DFT results

Sc replacing W in tungsten diphosphide (WP2) in Cmc21 (1 out of 12) was studied in DFT-PBEsol, where its DOS within ~0.4 eV of E_F equals 0.223 states/eV per atom.
ordered ZrTa0.5Nb1.5N in Imma was studied in DFT-HSE06, where its volume equals 15 Å^3/atom.
A sheet of Ga4TeSeS2 in Pm (1 layer) was studied in HSE06+D3, where its computed bandgap energy equals 2.3 eV.
Ag replacing Au (site 3 of 4) in Pd3Au8 in C2/m (1 out of 24) was studied in DFT-HSE06, where its DOS within ~0.4 eV of E_F equals 0.226 states/eV per atom.
Within DFT-r2SCAN, Pd3InSn2 in C2/m is found to have a DOS within ~0.4 eV of E_F of 0.434 states/eV per atom.
Within DFT-HSE06, Br replacing Se (4-fold site) in Chevrel-phase LaMo6Se8 (1 out of 16) is found to have a substitution energy E_sub of 0.1 eV.
Pb substituting for In (site 6 of 6) in In3P2Sb in Cm (1 in 18) was studied in DFT-HSE06, where its computed energy separation between the highest filled and lowest empty states equals 0.000 eV.
Within DFT (LDA), the (11-20) surface of InGa4P2Sb3 in R3m (8.4 Å film) is found to have an electron affinity of 4.2 eV.
A neutral F-site vacancy in Cs2NaAlF6 in Fm-3m (calculated in a cell of 40 atoms) was studied in DFT-r2SCAN, where its net spin magnetisation per cell equals 1 μ_B and its largest local spin magnetic moment μ_spin equals 0.056 μ_B.
Within DFT-PBEsol, the ordered Cd0.8Zn0.2O (11-20) surface in R3m (7.0-Å-thick slab) is found to have a computed E_g (direct) of 0.703 eV. Experiment gives Cd0.8Zn0.2O (alloy, Fm-3m) an optical gap of 2.52 eV (film, Optical gap).
SbNSe in P21/c was studied in HSE06+D3(BJ) (remark: doubtful: it includes the strain energy of another functional's geometry), where its ΔE_f equals 0.0 eV/atom.
the NbPtSi (110) surface in Pnma (8.2-Å-thick slab) was studied in DFT-PBEsol, where its DOS within ~0.2 eV of E_F equals 0.688 states/eV per atom.